Calculated properties

crystal & space group & case & measured & method & remark & result \\
\hline
Au4ZnCdO8 & F-43m & - & - & optB88-vdW & doubtful: the cells may be in different spin or electronic states, so their differences needn't come from the stated change & density of states within about 0.4 eV of the Fermi level 0.882 states/eV per atom \\
V3FeCo4 & I4/mmm & at 2.5 GPa & - & PBEsol & - & density of states within about 0.4 eV of the Fermi level 1.106 states/eV per atom; largest spin moment on one atom 1.149 μB \\
Co$_5$Si & Cmmm & NSP calculation & - & AM05 & - & density of states within about 0.4 eV of the Fermi level 1.669 states/eV per atom \\
ordered NbV$_3$Si$_{0.5}$Ge$_{1.5}$ & C2 & cell parameters taken from Hf$_2$V$_6$SiGe$_3$ & - & r²SCAN & - & density of states within about 0.4 eV of the Fermi level 0.897 states/eV per atom \\
MgHf$_2$Ni$_4$Al & P-3m1 & - & - & GAM & - & density of states within about 0.4 eV of the Fermi level 0.656 states/eV per atom \\
WCo & Pmma & - & - & PBEsol & - & density of states within about 0.4 eV of the Fermi level 0.903 states/eV per atom \\
Nb3Co2Rh & Cm & - & - & PBEsol+SOC & - & density of states within about 0.4 eV of the Fermi level 1.086 states/eV per atom \\
iron thiogallate & P-3m1 & ferromagnetic (10-10) sheets with alternating magnetization & - & rev-vdW-DF2 & - & density of states within about 0.4 eV of the Fermi level 0.517 states/eV per atom; largest spin moment on one atom 3.043 μB \\
BaCu$_4$Se$_3$ & Cmcm & - & - & LDA & - & density of states within about 0.4 eV of the Fermi level 0.070 states/eV per atom \\
TaIr & Pmma & - & - & HSE06 & - & density of states within about 0.4 eV of the Fermi level 0.596 states/eV per atom \\
Mo4ReS6Te4 & R3m & at 2 GPa & - & r²SCAN+D3(BJ) & - & density of states within about 0.4 eV of the Fermi level 0.266 states/eV per atom \\
Ti2SnPtS8 & P2/m & - & - & GFN1-xTB (tight binding) & doubtful: it relaxed to a cell whose proportions differ from the given one's by over 8% & density of states within about 0.4 eV of the Fermi level 0.582 states/eV per atom \\
Ca$_5$Ir$_3$S$_{12}$ & P-62m & - & - & r²SCAN & - & density of states within about 0.4 eV of the Fermi level 0.644 states/eV per atom \\
Pt$_2$NiAgCo$_8$ & P2/m & uniaxially strained by +1% along [010] & - & PBEsol & - & density of states within about 0.4 eV of the Fermi level 1.091 states/eV per atom; spin polarisation near the Fermi level -64.38 %; largest spin moment on one atom 1.770 μB; energy relative to the unstrained cell 0.508 meV/atom; uniaxial stress, positive in tension 1.316 GPa \\
SrCaCo4Al4N8 & P1 & - & - & PBEsol & - & density of states within about 0.4 eV of the Fermi level 0.501 states/eV per atom; spin polarisation near the Fermi level -13.41 %; largest spin moment on one atom 0.684 μB \\
La4BiSe2S & Fmmm & - & - & WC & - & density of states within about 0.4 eV of the Fermi level 0.596 states/eV per atom \\
FeNi$_7$B$_4$ & Cmm2 & shear strain of +1.5% between the [001] and [010] directions & - & r²SCAN & - & density of states within about 0.4 eV of the Fermi level 0.625 states/eV per atom; spin polarisation near the Fermi level -17.62 %; largest spin moment on one atom 2.426 μB \\
MnPt$_3$ & P4/mmm & (001) biaxial strain, ε = +2.4% & unstrained MnPt3 (Pm-3m): ordered moment 3.6 μB (for Mn, 77 K, neutron diffraction with magnetization) & optB88-vdW+SOC & - & density of states within about 0.4 eV of the Fermi level 0.892 states/eV per atom; largest spin moment on one atom 3.252 μB; largest orbital moment on one atom, in size 0.057 μB \\
Sr3NiBi2O9 & P-3m1 & - & - & PBEsol & - & density of states within about 0.4 eV of the Fermi level 0.199 states/eV per atom \\
CoPtAgAl$_3$ & I4/mmm & - & - & LDA & - & density of states within about 0.4 eV of the Fermi level 0.462 states/eV per atom; spin polarisation near the Fermi level -11.35 %; largest spin moment on one atom 0.546 μB \\
iron diboride & P6/mmm & - & - & r²SCAN & - & density of states within about 0.4 eV of the Fermi level 0.457 states/eV per atom; spin polarisation near the Fermi level -7.39 %; largest spin moment on one atom 2.279 μB \\
MnPb$_4$ & Fmmm & cell parameters taken from MnSn$_4$ & - & PBEsol+SOC & - & density of states within about 0.4 eV of the Fermi level 0.589 states/eV per atom; largest spin moment on one atom 2.728 μB; largest orbital moment on one atom, in size 0.187 μB \\
Au$_2$ZnIn$_3$ & Pn-3m & cell parameters taken from Au$_2$Al$_3$Zn & - & WC & doubtful & density of states within about 0.4 eV of the Fermi level 0.323 states/eV per atom \\
In$_5$GaN$_5$As & Cm & (001) biaxial strain, ε = +2% & - & LDA & - & density of states within about 0.4 eV of the Fermi level 0.067 states/eV per atom \\